crystal	symmetry	case	functional	result	experiment
aluminum orthoarsenate (AlAsO4)	I-4	+1% biaxial strain in the (001) plane	HSE06 hybrid DFT	cell parameter a 5.213 Å; length of lattice vector c 7.554 Å; calculated density 2.684 g/cm3; ⟨dNN⟩ 1.687 Å; longest O–neighbour distance in the first coordination sphere 1.746 Å; εzz (z normal to the (001) plane) -0.654 %	unstrained AlAsO4 (trigonal, P3121): density 3.36 g/cm³ (293 K, X-ray density)
rutile tin(IV) oxide	-	-1.5% uniaxial strain along [110]	r2SCAN meta-GGA	cell parameter a 4.726 Å; length of lattice vector c 3.227 Å; calculated density 6.943 g/cm3; ⟨dNN⟩ 2.045 Å; shortest Sn–neighbor distance in the first coordination shell 2.033 Å; longest Sn–neighbour distance in the first coordination sphere 2.077 Å	unstrained SnO2 (P42/mnm): a = 4.74, c = 3.187 Å (powder, room-temperature XRD); unstrained SnO2 (cassiterite, P42/mnm): density 6.99 g/cm³ (gem-quality mineral)
Cs2GeP2	Ibam	-	HSE06 hybrid DFT	cell parameter a 7.582 Å; lattice parameter b 14.34 Å; length of lattice vector c 6.402 Å; calculated density 3.820 g/cm3; ⟨dNN⟩ 2.841 Å; shortest Ge–neighbor distance in the first coordination shell 2.362 Å	-
Sc2Rh4ZnGa	P4/mmm	-	r2SCAN meta-GGA	cell parameter a 4.374 Å; length of lattice vector c 6.182 Å; calculated density 8.938 g/cm3; ⟨dNN⟩ 2.674 Å	-
GeSi6C	R3m	-	r2SCAN meta-GGA	cell parameter a 3.712 Å; length of lattice vector c 36.50 Å; calculated density 2.896 g/cm3; ⟨dNN⟩ 2.193 Å; shortest C–neighbor distance in the first coordination shell 1.899 Å; longest C–neighbour distance in the first coordination sphere 1.899 Å	-
Ba2As	Fm-3m	-	r2SCAN meta-GGA	cell parameter a 7.845 Å; calculated density 4.810 g/cm3; ⟨dNN⟩ 3.397 Å	-
Au2P2Se3S	P1	-	r2SCAN+D3(BJ)	cell parameter a 5.674 Å; lattice parameter b 5.674 Å; length of lattice vector c 6.264 Å; calculated density 6.505 g/cm3; ⟨dNN⟩ 2.195 Å	-
NbWSSe3	P3m1	-	r2SCAN+D3(BJ)	cell parameter a 3.339 Å; length of lattice vector c 12.79 Å; calculated density 7.341 g/cm3; ⟨dNN⟩ 2.522 Å; shortest S–neighbor distance in the first coordination shell 2.435 Å; longest S–neighbour distance in the first coordination sphere 2.435 Å	-
layered LiCoO2	R-3m	-	r2SCAN meta-GGA	cell parameter a 2.809 Å; length of lattice vector c 13.94 Å; calculated density 5.117 g/cm3; ⟨dNN⟩ 1.956 Å; shortest Co–neighbor distance in the first coordination shell 1.914 Å; longest Co–neighbour distance in the first coordination sphere 1.914 Å	a = 2.813, c = 14.042 Å (powder, hydrothermal, 200 C, 150 nm platelets, XRD), density 5.05 g/cm³ (layered rhombohedral)
alpha-titanium	-	-1.6% uniaxial strain along [1-100]	GGA-PBEsol	cell parameter a 2.870 Å; length of lattice vector c 4.611 Å; calculated density 4.781 g/cm3; ⟨dNN⟩ 2.840 Å; shortest Ti–neighbor distance in the first coordination shell 2.840 Å; longest Ti–neighbour distance in the first coordination sphere 2.917 Å	unstrained Ti (hcp, P63/mmc): a = 2.95, c = 4.69 Å (293 K, derived from rounded cell volume and c/a); unstrained Ti (α, hexagonal, P63/mmc): density 4.5 g/cm³
diindium trioxide (In2O3)	P63/mmc	at 6 GPa	HSE06 hybrid DFT	cell parameter a 3.475 Å; length of lattice vector c 12.34 Å; calculated density 7.143 g/cm3; ⟨dNN⟩ 2.099 Å; shortest In–neighbor distance in the first coordination shell 2.006 Å; longest In–neighbour distance in the first coordination sphere 2.223 Å	In2O3 (bixbyite, Ia-3) at ambient pressure: density 7.17 g/cm³ (theoretical (X-ray) density)
GeSiC2	R3m	-	r2SCAN meta-GGA	cell parameter a 3.153 Å; length of lattice vector c 16.17 Å; calculated density 4.462 g/cm3; ⟨dNN⟩ 1.774 Å; shortest Si–neighbor distance in the first coordination shell 1.928 Å; longest Si–neighbour distance in the first coordination sphere 1.928 Å	-
Ba2TaO4	I4/mmm	-	r2SCAN meta-GGA	cell parameter a 4.086 Å; length of lattice vector c 13.42 Å; calculated density 7.700 g/cm3; ⟨dNN⟩ 2.219 Å; shortest Ta–neighbor distance in the first coordination shell 2.026 Å; longest Ta–neighbour distance in the first coordination sphere 2.043 Å	-
BaCu2S2	I41/amd	-	r2SCAN meta-GGA	cell parameter a 6.396 Å; length of lattice vector c 12.22 Å; calculated density 4.365 g/cm3; ⟨dNN⟩ 2.344 Å	-
Hf2GeN4	I-42d	-	r2SCAN meta-GGA	cell parameter a 7.339 Å; length of lattice vector c 6.621 Å; calculated density 9.046 g/cm3; ⟨dNN⟩ 1.916 Å; shortest N–neighbor distance in the first coordination shell 1.856 Å; longest N–neighbour distance in the first coordination sphere 2.177 Å	-
MgZr2Ti	P4/mmm	-	r2SCAN meta-GGA	cell parameter a 3.039 Å; length of lattice vector c 9.371 Å; calculated density 4.886 g/cm3; ⟨dNN⟩ 3.013 Å	-
zirconium(IV) selenide (ZrSe2)	R-3m	-	r2SCAN+rVV10	cell parameter a 3.792 Å; length of lattice vector c 19.05 Å; calculated density 5.235 g/cm3; ⟨dNN⟩ 2.692 Å	ZrSe2 (P-3m1): density 5.47 g/cm³
ScTiSnN	P-3m1	-	r2SCAN meta-GGA	cell parameter a 3.224 Å; length of lattice vector c 13.91 Å; calculated density 5.980 g/cm3; ⟨dNN⟩ 2.366 Å	-
Ir4Bi4Se3S	R3	-	HSE06 hybrid DFT	cell parameter a 8.834 Å; length of lattice vector c 10.92 Å; calculated density 12.65 g/cm3; ⟨dNN⟩ 2.561 Å	-
Ba6HfO8	Fm-3m	at 1 GPa	r2SCAN meta-GGA	cell parameter a 10.72 Å; calculated density 6.097 g/cm3; ⟨dNN⟩ 2.428 Å; shortest Ba–neighbor distance in the first coordination shell 2.680 Å; longest Ba–neighbour distance in the first coordination sphere 2.733 Å; volume strain εV -1.179 %	-
Co5Al4Ge	P4/mmm	-0.5% uniaxial strain along [001]	r2SCAN meta-GGA	cell parameter a 2.854 Å; length of lattice vector c 14.03 Å; calculated density 6.904 g/cm3; ⟨dNN⟩ 2.446 Å; shortest Co–neighbor distance in the first coordination shell 2.435 Å; longest Co–neighbour distance in the first coordination sphere 2.859 Å	-
ZrAu2Al	P63/mmc	-	r2SCAN meta-GGA	cell parameter a 4.424 Å; length of lattice vector c 8.722 Å; calculated density 11.51 g/cm3; ⟨dNN⟩ 2.731 Å	-
thorium nitride bromide (ThNBr)	P4/nmm	-	GGA-PBEsol	cell parameter a 4.066 Å; length of lattice vector c 7.474 Å; calculated density 8.763 g/cm3; ⟨dNN⟩ 2.653 Å	a = 4.11, c = 7.468 Å (PbFCl type)
Hf2ZrS3Se3	P3m1	at 2 GPa	r2SCAN+D3(BJ)	cell parameter a 3.669 Å; length of lattice vector c 17.49 Å; calculated density 6.364 g/cm3; ⟨dNN⟩ 2.591 Å	-
In2Te5	I4/m	-	r2SCAN meta-GGA	cell parameter a 8.248 Å; length of lattice vector c 7.426 Å; calculated density 5.704 g/cm3; ⟨dNN⟩ 2.865 Å	-
InAl2NP2	I-4m2	-4.5% uniaxial strain along [001]	r2SCAN meta-GGA	cell parameter a 3.784 Å; length of lattice vector c 14.63 Å; calculated density 3.880 g/cm3; ⟨dNN⟩ 2.198 Å; shortest P–neighbor distance in the first coordination shell 2.318 Å; longest P–neighbour distance in the first coordination sphere 2.470 Å	-
Zn4S2SeTe	P-4m2	-	r2SCAN meta-GGA	cell parameter a 4.001 Å; length of lattice vector c 11.22 Å; calculated density 4.921 g/cm3; ⟨dNN⟩ 2.409 Å	-
MgHgTe2	I-42d	-	r2SCAN meta-GGA	cell parameter a 6.502 Å; length of lattice vector c 13.10 Å; calculated density 5.760 g/cm3; ⟨dNN⟩ 2.809 Å; shortest Hg–neighbor distance in the first coordination shell 2.849 Å; longest Hg–neighbour distance in the first coordination sphere 2.849 Å	-
PbGe8Si3	P3m1	at 2 GPa	r2SCAN meta-GGA	cell parameter a 3.985 Å; length of lattice vector c 19.84 Å; calculated density 5.310 g/cm3; ⟨dNN⟩ 2.424 Å; shortest Ge–neighbor distance in the first coordination shell 2.377 Å; longest Ge–neighbour distance in the first coordination sphere 2.682 Å	-
zinc monoxide (ZnO)	P63mc	-1% biaxial strain in the (11-20) plane	HSE06 hybrid DFT	cell parameter a 3.219 Å; length of lattice vector c 26.08 Å; calculated density 5.714 g/cm3; ⟨dNN⟩ 1.972 Å; shortest Zn–neighbor distance in the first coordination shell 1.969 Å; longest Zn–neighbour distance in the first coordination sphere 1.975 Å	unstrained ZnO (zincite, P63mc): density 5.67 g/cm³
WPd2	Immm	+2% biaxial strain in the (001) plane	r2SCAN meta-GGA	cell parameter a 2.807 Å; lattice parameter b 4.018 Å; length of lattice vector c 8.097 Å; calculated density 14.42 g/cm3; ⟨dNN⟩ 2.695 Å; shortest Pd–neighbor distance in the first coordination shell 2.691 Å	-
LiScAgGa	I-4m2	-	r2SCAN meta-GGA	cell parameter a 4.533 Å; length of lattice vector c 6.409 Å; calculated density 5.788 g/cm3; ⟨dNN⟩ 2.775 Å; average distance from Ga to its 8 nearest neighbors 2.775 Å	-